Computed values

Within DFT-r2SCAN, Cs₃HO₄S (P4̄3m) is found to have a theoretical Eg (direct) of 3.476 eV.

antimony trifluoride (P6₃) (at p = 4 GPa) was studied in vdW-DF-cx, where its theoretical Eg (direct) equals 4.699 eV.

Within GLLB-SC, RbIBr2 (R-3m) (+1.2% uniaxial strain along [0001]) is found to have a theoretical Eg (direct) of 3.896 eV.

KAgO2 (Cmcm) was studied in evGW0@r2SCAN, where its theoretical Eg (direct) equals 3.812 eV.

MoO₁₂Sb₆ (R3̄) was studied in DFT-PBEsol, where its theoretical Eg (direct) equals 1.821 eV.

21R-silicon carbide (under +6.75% shear between [11̄00] and [112̄0]) was studied in DFT-HSE06, where its theoretical Eg (direct) equals 3.737 eV. As measured, unstrained SiC (3C, F-43m) has a smallest direct gap of 6.0 eV (298 K).

In₂S₈Zn₅ (I4̄m2) was studied in DFT-HSE06, where its theoretical Eg (direct) equals 2.658 eV and its hole effective mass (harmonic mean over directions) equals 0.644 m_e. Measurements on In2S8Zn5 (P3m1) find a band gap of 2.88 eV (powder, diffuse reflectance).

Within DFT-HSE06, BaLi4Sb2 (R-3m) is found to have a theoretical Eg (direct) of 1.734 eV.

Within evGW@r2SCAN, chalcostibite copper antimony disulfide is found to have a theoretical Eg (direct) of 1.391 eV and a median photon energy of the optical transitions of 3.722 eV. Measurements on CuSbS2 (Pnma) find a smallest direct gap of 1.6 eV (300 K, optical absorption).

In2Ti2O7 (C2/m) was studied in DFT-HSE06, where its theoretical Eg (direct) equals 4.884 eV.

Within HSE06+D3(BJ), C₆H₆N₂O₂Te (P1̄) (at p = 0.5 GPa) is found to have a theoretical Eg (direct) of 3.045 eV and a hole effective mass (harmonic mean over directions) of 1.971 m_e.

Ge₂O₃Zn (P2₁/m) (fixed Sn₂ZnO₃ cell) was studied in DFT-HSE06, where its theoretical Eg (direct) equals 2.573 eV and its hole effective mass (harmonic mean over directions) equals 2.829 m_e.

Within DFT-HSE06, zinc aluminate (Cmcm) is found to have a theoretical Eg (direct) of 5.651 eV.

Within DFT-PBEsol, Ca2BiTaO6 (Fm-3m) is found to have a theoretical Eg (direct) of 1.718 eV.

AlGaIn₃N₅ (R3m) was studied in DFT (LDA), where its theoretical Eg (direct) equals 0.166 eV.

Within DFT-HSE06, Ag₂AlF₆Na (Fm3̄m) (at p = 4.5 GPa) is found to have a theoretical Eg (direct) of 4.801 eV and a hole effective mass (harmonic mean over directions) of 3.209 m_e.

Within PBEsol+D3(BJ), Ba₂Cu₂La₂S₃Se₃ (Pm) is found to have a theoretical Eg (direct) of 0.819 eV.

C₁₄H₂₄Sn₂ (C2/m) was studied in HSE06+D3, where its theoretical Eg (direct) equals 5.770 eV and its hole effective mass (harmonic mean over directions) equals 2.523 m_e.

Al₂In₃N₅ (C2/m) was studied in DFT-r2SCAN, where its theoretical Eg (direct) equals 2.172 eV. Experimentally, Al0.40In0.60N (alloy, P63mc) has an optical gap of 2.3 eV (film, 298 K, apparent gap, high residual carrier concentration, optical transmittance).

Within DFT-HSE06, CaS₄Sr (C2/m) is found to have a theoretical Eg (direct) of 1.463 eV.

Sb4SSeTe4 (R3m) was studied in DFT-HSE06, where its theoretical Eg (direct) equals 0.223 eV.

C₄H₆N₂Te₂Ge (Pmmn) was studied in r2SCAN+D3(BJ)-ATM+SOC, where its theoretical Eg (direct) equals 2.855 eV.

C₁₀H₁₀O₄Te₂ (P1̄) was studied in HSE06+D3, where its theoretical Eg (direct) equals 3.701 eV and its hole effective mass (harmonic mean over directions) equals 1.249 m_e.

Within DFT-HSE06, rock-salt sodium hydride is found to have a theoretical Eg (direct) of 5.816 eV.

Ga₂S₅Sb₂Se (C2) was studied in SCAN, where its theoretical Eg (direct) equals 1.641 eV.

Within DFT-HSE06, Mg2Cd3S3Se2 (Imm2) (+1% uniaxial strain along [001], other dimensions held) is found to have a theoretical Eg (direct) of 2.321 eV, a strain energy per atom of 0.387 meV per atom and a longitudinal stress in uniaxial tension (+) or compression (−) of 0.663 GPa.

Ag2ScGaS4 (I-42m) was studied in DFT-r2SCAN, where its theoretical Eg (direct) equals 1.716 eV.

YOBr (R-3m) was studied in DD-r2SCANH, where its theoretical Eg (direct) equals 6.419 eV.

Ta3NbO10 (P1) (+3% uniaxial strain along [100]) was studied in DD-RSH-CAM, where its theoretical Eg (direct) equals 5.331 eV.

AuRbSe (Cmcm) (ε_biax = +2% in the (001) plane) was studied in WC, where its theoretical Eg (direct) equals 1.932 eV.

BaBiCl₅ILi (P1) was studied in DFT (LDA), where its theoretical Eg (direct) equals 3.308 eV.

Within HSEsol, BeHg4Te5 (I-4) is found to have a theoretical Eg (direct) of 0.537 eV.